How well do first-principles methods describe Ca2V2O7 (P-1)?

Band gap. In the lab it is 2.67 eV (powder, UV-visible absorption edge). Calculations give 2.87 eV with PBEsol, 4.52 eV with HSEsol, 3.23 eV with r2SCAN, 4.56 eV with HSE06, 5.74 eV with DD-r2SCANH, 3.23 eV with r2SCAN+D3(BJ), 3.23 eV with r2SCAN+rVV10, 3.27 eV with PBEsol+U, 5.17 eV with GW (G₀W₀@r2SCAN), 2.80 eV with LDA, 3.23 eV with r2SCAN+D3(BJ)-ATM, 2.81 eV with rev-vdW-DF2, 6.35 eV with DD-RSH-CAM and 6.81 eV with SOGGA11-X.

Formation energy. Experiment gives -3083 kJ/mol, or -2.905 eV/atom (formation enthalpy, 298 K, Kubaschewski's thermochemical tables), -3088.6 kJ/mol, or -2.9101 eV/atom (formation enthalpy, 298 K) and -3083.4 kJ/mol, or -2.9052 eV/atom (formation enthalpy, 298 K). Calculations give -2.919 eV/atom with HSEsol, -3.054 eV/atom with r2SCAN+rVV10, -2.836 eV/atom with PBEsol, -2.861 eV/atom with HSE06, -3.016 eV/atom with r2SCAN and -2.921 eV/atom with PBE+U.